First-principles data

crystal	symmetry	system	theory	remark	volume [Å³/atom]	experiment
Ba2TiTaO6	P4/mmm	+2% biaxial strain in the (001) plane	MACE-MPA-0 (machine-learned potential)	-	14.1	-
C6 Ge1 Si5	#157	-	GFN1-xTB (tight binding)	-	11.5	-
rock-salt nickel oxide	-	(110)-plane biaxial strain: +0.8%	PBE	not the ground state	9.4	unstrained NiO (Fm-3m): volume = 9.12 Å³/atom (diffraction)
Co1 O3 Rb4	#2	-	PBE+U	-	23.9	-